[PBEsol] rhombohedral TiNiSi4 (R-3m, rhombohedral): electron-phonon resistivity at 300 K = 31 micro-ohm cm
[PET-OMat-S (machine-learned potential)] monoclinic Zn2Ga2Sn2BiSb5 (C2, monoclinic): bulk elastic modulus = 40 GPa
[MEAM (force field)] body-centered cubic V, +0.75% uniaxial strain along [111]: mean atomic volume = 14 Å³ per atom; vs measured: unstrained V (Im-3m): volume 13.86 Å³/atom (diffraction)
[PET-OMat-S (machine-learned potential)] rhombohedral Hf2IrNi3 (R-3m, rhombohedral) (remark: without LO-TO splitting): top zone-centre optical mode = 341 1/cm
[B3PW91] B20 RuGe (P213) (remark: doubtful): theoretical minimum direct energy gap = 1.088 eV; vs measured: band gap 0.15 eV (B20 cubic, ceramic, electrical resistivity)
[PBEsol] rhombohedral Y2IrNi3 (R-3m, rhombohedral), on the lattice of Sc2IrNi3: theoretical VBM–CBM gap = 0.0 eV
[BLYP] trigonal Sc3InGa2N6 (P3m1, trigonal): direction-averaged hole mass m_h (harmonic mean) = 0.512 m0
[HSEsol] tetragonal Ti2Rh2BiAs (P-4m2, tetragonal): theoretical minimum direct energy gap = 1.435 eV, direction-averaged hole mass m_h (harmonic mean) = 0.518 m0, Voigt–Reuss–Hill shear modulus = 59.74 GPa, modulus of elasticity (Hill average) = 160.5 GPa, C11 = 255.5 GPa, C12 = 119.9 GPa